Simulation summary

Within PBE, TaBiLaKO6 in P4mm, No. 99 is found to have an average nearest-neighbour interatomic distance of 2.185 Å, an a of 4.034 Å and an average nearest-neighbor distance at the 6-coordinate Bi site of 2.506 Å.

TaVO5 (tantalum vanadium oxide) in P21/m, No. 11 ((001) in-plane biaxial strain of +3.6%) was studied in PET-OMAD-S+D3(BJ) (machine-learned potential), where its mean atomic volume equals 12 Å^3/atom. In experiments on unstrained TaVO5 (Pnma), the volume is 16.19 Å³/atom (diffraction).

Within PBEsol, ZrTa in Cmmm is found to have a density ρ of 11.63 g/cm^3, an average nearest-neighbour interatomic distance of 2.911 Å, an a of 3.340 Å, a b-axis length of 4.770 Å, a lattice parameter c of 4.880 Å and a min. NN distance for Ta of 2.911 Å.

Within B3LYP, YInAlN3 (yttrium indium aluminum nitride) in P3m1, No. 156 ((0001) in-plane biaxial strain of -1%) is found to have a calculated minimum vertical band gap of 3.455 eV.